## Sc2InAlN4 (P2/m)
r2SCAN results
lattice constant a: 5.383 Å
lattice constant b: 3.169 Å
lattice constant c: 5.487 Å
density: 5.418 g/cm³
mean distance to the nearest neighbour: 2.185 Å
β of the conventional cell: 109.5 °

## Ba2SrCaS4 (P2/m), +2.25% uniaxial strain along [100]
r2SCAN results
volume: 29.4 Å³/atom

## intermetallic Ta3MoCo2 (Fmm2, orthorhombic)
PBEsol results
resistivity at 300 K: 53.4 μΩ cm

## AgYOSe (R-3m, rhombohedral)
PBEsol results
bulk modulus: 100 GPa

## MgCd3Hg2Se6 (P3m1)
AM05 results
remark: doubtful: the gap is so narrow that the bands may be crossed or inverted
calculated smallest direct gap: 0.039 eV

## magnesium lead sulfide Mg2Pb3S5 (R-3m, rhombohedral), -1% strain applied along the [1-100] axis
LDA results
energy relative to the unstrained cell: 0.555 meV/atom
uniaxial stress, positive in tension: -0.832 GPa

## magnesium tin telluride MgSnTe2 (R-3m, rhombohedral)
PBEsol results
remark: without LO-TO splitting
highest zone-center phonon: 246 cm-1

## ZnCsSbBr4Cl2 (C2, monoclinic)
r2SCAN results
mean electronic relative permittivity: 3.301
long-wavelength refractive index (mean over directions): 1.817

## intermetallic Ti5Cu (Cmmm, orthorhombic)
PBEsol results
lowest optical phonon at the zone centre (negative if imaginary): 48.95 cm⁻¹

## calcium rhodium nickel boride Ca2Rh3Ni2B4 (Fmmm, orthorhombic)
r2SCAN results
electron-phonon coupling constant λ: 0.256
electrons' mean free path at 300 K: 10.06 nm

## diindium pentatelluride (I4/m, tetragonal), -4.5% biaxial (001) strain at constant perpendicular cell length
PBEsol results
calculated smallest direct gap: 0.460 eV

## intermetallic SrCu2Ga3 (P6/mmm, hexagonal)
PBEsol results
density of states within about 0.2 eV of the Fermi level: 0.282 states/eV per atom
shear modulus (Hill average): 50.57 GPa
Young's modulus (Hill average): 125.4 GPa
elastic constant C11: 131.6 GPa
elastic constant C12: 46.88 GPa
elastic constant C13: 49.27 GPa

## NbCu3 (P4/mmm)
LDA+SOC results
density of states within about 0.2 eV of the Fermi level: 0.534 states/eV per atom
mean Fermi velocity: 5.185 10⁵ m/s

## sodium antimony hexafluoride (R-3, rhombohedral), at the lattice parameters of NaBiF6
LDA results
calculated band gap: 4.58 eV

## tetragonal TlInTe2 (I4/mcm)
PBEsol results
calculated smallest direct gap: 0.391 eV

## strontium barium fluoride SrBaF4 (R-3m, rhombohedral)
PBEsol results
long-wavelength refractive index (mean over directions): 1.535
birefringence (extraordinary less ordinary index): 0.001

## Sr3Al2O6 (I4/mmm), +1.6% biaxial strain in the (001) plane
HSE06 results
calculated band gap: 3.60 eV
expt.: unstrained Sr3Al2O6 (Pa-3): band gap = 6.3 eV

## scandium niobium oxide Sc5Nb2O12 (C2/m, monoclinic)
AM05 results
density of states within about 0.4 eV of the Fermi level: 0.064 states/eV per atom

## CoCu2SiS4 (Pc, monoclinic)
PBEsol results
remark: not the ground state
elastic Debye temperature: 388.2 K

## AuMg4 (I4/mmm)
r2SCAN results
density of states within about 0.2 eV of the Fermi level: 0.329 states/eV per atom

## hafnium titanium phosphide HfTi3P4 (Pm-3m, cubic)
r2SCAN-L results
density of states within about 0.2 eV of the Fermi level: 0.645 states/eV per atom

## In (I4/mmm), +1% uniaxial strain along [001]
BLYP results
resistivity times mean free path, ρλ (in the basal plane): 8.824 10⁻¹⁶ Ω m²
resistivity times mean free path, ρλ (along c): 9.164 10⁻¹⁶ Ω m²

## In3PAs2 (Cmc21, orthorhombic)
r2SCAN results
calculated band gap: 0.45 eV
expt.: In3PAs2 (alloy, F-43m): band gap = 0.7 eV (0 K, transmission edge and photoluminescence)

## lithium lutetium sulfide LiLuS2 (I41/amd, tetragonal)
SCAN+rVV10 results
volume: 18.9 Å³/atom

## ilmenite-type ZnGeO3 (R-3), +1.5% biaxial strain in the (11-20) plane
rigid-ion Morse (force field) results
volume: 9.9 Å³/atom

## ScGa2N3 (Imm2), on the lattice of ScIn2N3
r2SCAN results
static dielectric constant: 16.1

## Na6OTe2 (Fm-3m)
SevenNet-l3i5 (machine-learned potential) results
formation energy: -1.00 eV/atom

## manganese aluminium boride MAB phase (Cmmm, orthorhombic), -2% strain applied along the [100] axis
r2SCAN results
lowest optical phonon at the zone centre (negative if imaginary): 209.7 cm⁻¹

## titanium tantalum niobium nitride TiTaNb4N6 (P-6m2, hexagonal)
LDA results
calculated band gap: 0.00 eV

## Pb4S3Se (R3m)
PBEsol results
remark: doubtful: the cells may differ in a second way, such as a distortion that only some of them made, so their differences needn't come from the stated change
volume: 28.1 Å³/atom

## intermetallic RuRh2Al3 (P4/mmm, tetragonal)
PET-OMAD-S (machine-learned potential) results
volume: 13.1 Å³/atom

## Hf4CN3 (Pmmm)
HSE06 results
bulk modulus: 275 GPa